Computed values

We ran DFT (r2SCAN) on Ta3CdP2S2 in P-62m and found that its volume is 18.2 Å³/atom.

When CsPaO3 in C2/m is calculated with DFT (r2SCAN), the volume is 22.0 Å³/atom.

We ran DFT-PBEsol on Ti3NbN5 in Cmcm and found that its volume is 10.2 Å³/atom.

In experiments on KZn4P3 (R-3m), the volume is 20.19 Å³/atom (200 K, diffraction). When KZn4P3 in R-3m is calculated with DFT (r2SCAN), the volume is 19.9 Å³/atom.